DFT results

In the lab, HfS2 (P-3m1) shows a highest zone-centre phonon of 336 cm⁻¹ (single crystal, Raman scattering). HfS2 in Fd-3m, no. 227 was studied in DFT-r2SCAN (remark: without LO-TO splitting), where its highest phonon wavenumber at q = 0 (without LO–TO splitting) equals 335 cm^-1.
CaF8In2 in C2/m, no. 12 was studied in DFT-r2SCAN (remark: has imaginary modes; without LO-TO splitting), where its highest phonon wavenumber at q = 0 (without LO–TO splitting) equals 488 cm^-1.
Within DFT-r2SCAN, Ag2Zn2F7 in Fd-3m (remark: has imaginary modes; without LO-TO splitting) is found to have a highest phonon wavenumber at q = 0 (without LO–TO splitting) of 486 cm^-1.
Within DFT-r2SCAN, BCuSe2 in C2/m, no. 12 (remark: without LO-TO splitting) is found to have a highest phonon wavenumber at q = 0 (without LO–TO splitting) of 1030 cm^-1.
Within DFT-r2SCAN, RbLi7Si2O8 in C2/m (remark: has imaginary modes; without LO-TO splitting) is found to have a highest phonon wavenumber at q = 0 (without LO–TO splitting) of 944 cm^-1.
CaGa2Se4 in Cccm was studied in r2SCAN+rVV10 (remark: without LO-TO splitting), where its highest phonon wavenumber at q = 0 (without LO–TO splitting) equals 297 cm^-1.
Within DFT-r2SCAN, BaZnP2O7 in P-1 (remark: without LO-TO splitting) is found to have a highest phonon wavenumber at q = 0 (without LO–TO splitting) of 1221 cm^-1.
Within DFT-r2SCAN, O12P3Sn2Tl in R-3c, no. 167 (remark: has imaginary modes; without LO-TO splitting) is found to have a highest phonon wavenumber at q = 0 (without LO–TO splitting) of 1215 cm^-1.
Within DFT-r2SCAN, Ba2IrMgO6 in Fm-3m, no. 225 (remark: without LO-TO splitting) is found to have a highest phonon wavenumber at q = 0 (without LO–TO splitting) of 743 cm^-1.
Within r2SCAN+rVV10, Bi2Ca4S in I4/mmm, no. 139 (remark: has imaginary modes; without LO-TO splitting) is found to have a highest phonon wavenumber at q = 0 (without LO–TO splitting) of 422 cm^-1.
orthorhombic Cr2Mo3O12 in Pbcn was studied in r2SCAN+U (remark: without LO-TO splitting), where its highest phonon wavenumber at q = 0 (without LO–TO splitting) equals 1008 cm^-1.
F5VZn in C2/c, no. 15 was studied in r2SCAN+U (remark: has imaginary modes; without LO-TO splitting), where its highest phonon wavenumber at q = 0 (without LO–TO splitting) equals 623 cm^-1.
Within r2SCAN+U, Cr3O8P2 in P-1, no. 2 (remark: without LO-TO splitting) is found to have a highest phonon wavenumber at q = 0 (without LO–TO splitting) of 1110 cm^-1.
SScSe in C2/m, no. 12 was studied in DFT-r2SCAN (remark: without LO-TO splitting), where its highest phonon wavenumber at q = 0 (without LO–TO splitting) equals 312 cm^-1.
Within DFT-r2SCAN, α-AsMn in P63/mmc, no. 194 (remark: without LO-TO splitting) is found to have a highest phonon wavenumber at q = 0 (without LO–TO splitting) of 269 cm^-1.
Within DFT-r2SCAN, Cu2In2MgS5 in Cm, no. 8 (remark: without LO-TO splitting) is found to have a highest phonon wavenumber at q = 0 (without LO–TO splitting) of 382 cm^-1.
η-Ni2OTi4 was studied in DFT-r2SCAN (remark: without LO-TO splitting), where its highest phonon wavenumber at q = 0 (without LO–TO splitting) equals 480 cm^-1.
Nb2Pd3Se8 in Pbam was studied in DFT-r2SCAN (remark: without LO-TO splitting), where its highest phonon wavenumber at q = 0 (without LO–TO splitting) equals 290 cm^-1.
O3SiZn in Ibam, no. 72 was studied in DFT-r2SCAN (remark: without LO-TO splitting), where its highest phonon wavenumber at q = 0 (without LO–TO splitting) equals 1092 cm^-1.
Within DFT-r2SCAN, CuPd7 in Fm-3m, no. 225 (remark: without LO-TO splitting) is found to have a highest phonon wavenumber at q = 0 (without LO–TO splitting) of 239 cm^-1.
Within r2SCAN+U, CoF8Y2 in C2/m, no. 12 (remark: without LO-TO splitting) is found to have a highest phonon wavenumber at q = 0 (without LO–TO splitting) of 579 cm^-1.
O4SeSn in Ima2, no. 46 was studied in DFT-r2SCAN (remark: without LO-TO splitting), where its highest phonon wavenumber at q = 0 (without LO–TO splitting) equals 885 cm^-1.
Within r2SCAN+rVV10, Tl2CdBr4 in Pbam (remark: without LO-TO splitting) is found to have a highest phonon wavenumber at q = 0 (without LO–TO splitting) of 172 cm^-1.
Within r2SCAN+U, Ni2ZrSnO6 in R3 (remark: without LO-TO splitting) is found to have a highest phonon wavenumber at q = 0 (without LO–TO splitting) of 714 cm^-1.
Within r2SCAN+rVV10, Br4ORb6 in R-3c, no. 167 (remark: without LO-TO splitting) is found to have a highest phonon wavenumber at q = 0 (without LO–TO splitting) of 269 cm^-1.
Within r2SCAN+rVV10, F2O2U in R-3m, no. 166 (remark: without LO-TO splitting) is found to have a highest phonon wavenumber at q = 0 (without LO–TO splitting) of 968 cm^-1.
Within DFT-r2SCAN, Cu2In2SSe3 in C2, no. 5 (remark: without LO-TO splitting) is found to have a highest phonon wavenumber at q = 0 (without LO–TO splitting) of 292 cm^-1.
SrLa2Ta2N6 in I4/mmm was studied in DFT-r2SCAN (remark: without LO-TO splitting), where its highest phonon wavenumber at q = 0 (without LO–TO splitting) equals 792 cm^-1.
CsAg2I3 in Pnma was studied in r2SCAN+rVV10 (remark: without LO-TO splitting), where its highest phonon wavenumber at q = 0 (without LO–TO splitting) equals 148 cm^-1.
Co2LiO4 in P2/m, no. 10 was studied in r2SCAN+U (remark: without LO-TO splitting), where its highest phonon wavenumber at q = 0 (without LO–TO splitting) equals 639 cm^-1.
CaN6Ti4 in Cmcm, no. 63 was studied in DFT-r2SCAN (remark: without LO-TO splitting), where its highest phonon wavenumber at q = 0 (without LO–TO splitting) equals 905 cm^-1.
Within DFT-r2SCAN, CaK2O7V2 in P-1, no. 2 (remark: without LO-TO splitting) is found to have a highest phonon wavenumber at q = 0 (without LO–TO splitting) of 955 cm^-1.